First-principles data

[r²SCAN+U] MgFeGaO4 (P4122, no. 91): calculated Eg (direct) = 2.40 eV
[HSE] HgCd4Ga2Se8 (I-4m2, no. 119): calculated Eg (direct) = 1.50 eV
[HSE] Lu4Hf3O12 (P-1, no. 2): calculated Eg (direct) = 6.14 eV
[HSE] Ag3PS4 (Pmn21): calculated Eg (direct) = 2.21 eV, ρ_calc = 4.56 g cm⁻³, signed distance to the hull of all other phases (positive above) = -30 meV per atom; vs experiment: band gap = 2.43 eV (powder, diffuse reflectance)